Formula	Symmetry	Functional	Remark	Bulk modulus B0 [GPa]	experiment
Sr2GdNbO6	P21/c	MACE-MPA-0 (machine-learned potential)	-	127	-
hexagonal YZrCu2Ga2	P-6m2	PET-OMat-S (machine-learned potential)	-	94	-
Zn2SnGeAs4	I-4	GGA-PBEsol	-	64	-
monoclinic TiNb2SiGe5	C2	GGA-PBEsol	-	154	-
Sc6Al2O	Fm-3m	r²SCAN	-	84	-
NaOsO3	Pnma	GGA-PBEsol	-	153	bulk modulus = 152 GPa (orthorhombic perovskite, synchrotron XRD compression to 41 GPa)
cubic CuPb2	Fm-3m	GGA-PBEsol	-	59	-
monoclinic Rh3CoRu4	P2/m	SevenNet-0 (machine-learned potential)	-	261	-
rhombohedral BeHg3TeS3	R3m	r²SCAN	-	52	-
rhombohedral In3Ga2AlN6	R3	PET-OMAD-S (machine-learned potential)	-	154	-
rhombohedral HfZrCS	R3m	GGA-PBEsol	-	185	-
orthorhombic Sc2Ag3Ga2	Cmmm	GGA-PBEsol	-	94	-
orthorhombic Sc2TiO5	Cmcm	SevenNet-0 (machine-learned potential)	-	157	-
orthorhombic La4RuCu2Au	Pmm2	GGA-PBEsol	-	64	-
Nb3CoSb	P21/m	GGA-PBEsol	-	164	-
triclinic Mg2CdHgTe3Se	P1	GGA-PBEsol	-	41	-
Ba3MgGe2	Ibam	GGA-PBEsol	-	26	-
orthorhombic NaRaAgAs2	F222	GGA-PBEsol	-	47	-
Ti2TaNi	P4/mmm	SOGGA	doubtful: it relaxed to a cell whose proportions differ from the given one's by over 8%	165	-
tetragonal Co4Ni5	I4/mmm	EAM (force field)	-	179	-
tetragonal NaAgGa2Te4	I-42m	GGA-PBEsol	-	37	-
orthorhombic ScHfNi	Pnma	GGA-PBEsol	-	109	-
Sr4Ag3AuBi4	P-43m	GGA-PBEsol	-	46	-
tetragonal TaAu2Cu	P4/mmm	PET-OMat-S (machine-learned potential)	-	154	-